Simulation summary

compound & space group & case & functional & driving force to decompose in water at pH 7 and 0 V [eV per atom] & share of its atoms other than O and H that dissolve or leave as gas at pH 7 and 0 V [%] & volume of the solids with oxygen that it turns into at pH 7 and 0 V, over its own \\
\hline
Sc2Rh3Si5 & C2/c & pH: 7 & a Pourbaix diagram (r2SCAN, with tabulated energies of ions and oxides) & 2.29 & 30 & 0.8 \\